trigonal NiCoFe in P3m1, #156, (112̄0)-oriented surface, 3.8 Å thick | DFT (PBE) | computed energy gap: 0.00 eV
lonsdaleite Si, (112̄0)-oriented surface, 11.5 Å film with H-terminated surfaces | PBE0@PBE | computed energy gap: 2.40 eV [observed: bulk Si (4-layer polytype, P63/mmc): band gap = 1.2 eV (optical transmission)]
orthorhombic VHfSi₂Ge₂ in F222, #22 | DFT (PBEsol) | computed energy gap: 0.00 eV
BaCl₂, thin film exposing the (110) face, with a thickness of about 10 Å | HSE06@PBE | computed energy gap: 6.03 eV
WNi in P4/mmm, (110) surface, 3.7 Å film | DFT (r2SCAN) | computed energy gap: 0.00 eV
Sr2LaIn in Fm-3m | DFT (PBE) | computed energy gap: 0.00 eV
rhombohedral Bi₂Te₃ in R3̄m, #166, two-dimensional (2D) nanosheet, 2 monolayers | PBE+D3(BJ) | computed energy gap: 0.57 eV [observed: Bi2Te3 (rhombohedral tetradymite, R-3m): band gap = 0.14 eV (film, 10 layers, 300 K, ARPES)]
trigonal In₂YN₃ in P3̄m1, #164, (101̄0)-oriented surface, 11.8 Å thick | DFT (PBE) | computed energy gap: 0.00 eV
hawleyite (CdS), (110)-oriented surface, 14.6 Å thick | PBE0@PBE | computed energy gap: 2.95 eV [observed: bulk CdS (sphalerite, F-43m): band gap = 2.4 eV]
rhombohedral B₂NP in R3m, #160, (112̄0)-oriented surface, 5.8 Å thick | DFT (PBEsol) | computed energy gap: 1.09 eV
monoclinic ZrSc₂CaO₆ in P2₁/c, #14, (010)-oriented surface, 10.3 Å thick | DFT (PBE) | computed energy gap: 3.10 eV
zinc-blende GaP, (110)-oriented surface, 17.3 Å thick | HSE06@PBE | computed energy gap: 1.71 eV [observed: GaP (F-43m): band gap = 2.3 eV (p-type)]
tetragonal In₃P₂As in I4/mmm, #139, (100)-oriented surface, 7.8 Å thick | DFT (PBEsol) | computed energy gap: 0.00 eV
α-HGaO₂, (010)-oriented surface, 6.0 Å thick | DFT-LDA | computed energy gap: 2.89 eV [observed: HGaO2 (Pnma): band gap = 4.9 eV (nanostructure, UV-vis absorption)]
InGaSeTe in R3m, sheet, 2 layers | r2SCAN+D3(BJ) | computed energy gap: 1.45 eV
tetragonal BiAgRbCsBr₆ in P4mm, #99 | DFT (r2SCAN) | computed energy gap: 0.00 eV
trigonal ZnCdSSe in P3m1, #156, (112̄0)-oriented surface, 4.0 Å thick | DFT (PBEsol) | computed energy gap: 2.53 eV [observed: Cd0.5Zn0.5S0.5Se0.5 (wurtzite, P63mc): band gap = 2.45 eV (film, 300 K, optical transmission)]
cubic Ti₂SrBaO₆ in Fm3̄m, #225 | DFT (PBEsol) | computed energy gap: 1.77 eV [observed: Ba0.5Sr0.5TiO3 (alloy, Pm-3m): optical gap = 3.05 eV (film, spin-coated at 5500 rpm on Si(100), annealed 850 C, reflectance Tauc plot)]
TiSiC2 in P-4m2 | GW (G₀W₀@PBE) | computed energy gap: 1.18 eV
monoclinic Mo₂W₂S₅Se₃ in Cm, #8 | HSE06@PBE | computed energy gap: 1.45 eV
rhombohedral Al₂InLuO₆ in R3, #146 | DFT (PBEsol) (remark: doubtful) | computed energy gap: 3.02 eV
cubic InSb in Pa3̄, #205 | DFT (r2SCAN) | computed energy gap: 0.00 eV [observed: InSb (zincblende, F-43m): band gap = 0.18 eV (298 K)]
rhombohedral In₂SeS in R3m, #160, two-dimensional (2D) nanosheet, 1L | HSE06@PBE | computed energy gap: 2.45 eV
cubic LiPd₂Mn in Fm3̄m, #225, (110)-oriented surface, 8.5 Å thick | DFT (r2SCAN) | computed energy gap: 0.00 eV
monoclinic SnHfSe₄ in C2/m, #12, two-dimensional (2D) nanosheet, 2 monolayers | PBE+D3(BJ) | computed energy gap: 0.52 eV
orthorhombic ZrSiN₂F₂ in Fdd2, #43 | HSE06@PBE | computed energy gap: 4.53 eV
monoclinic Ge₅SSeTe₃ in Cm, #8 | GLLB-SC | computed energy gap: 1.07 eV
double perovskite TaYBa₂O₆ in Fm3̄m, #225 | HSE06@PBE | computed energy gap: 5.16 eV [observed: band gap = 4.6 eV (powder, diffuse reflectance)]
orthorhombic Bi₂Li₂Se₃S in Imm2, #44, (100)-oriented surface, 5.6 Å thick | RPBE | computed energy gap: 1.04 eV
GeC2N4 in Pn-3m | DFT (r2SCAN) | computed energy gap: 5.04 eV
t-HfO₂, (100)-oriented surface, 8.9 Å thick | HSE06@PBE | computed energy gap: 4.88 eV [observed: bulk HfO2 (amorphous): band gap = 5.7 eV (electron energy loss spectroscopy)]
rhombohedral Al₂AsSb in R3m, #160, (112̄0)-oriented surface, 8.4 Å thick | r2SCAN+rVV10 | computed energy gap: 1.19 eV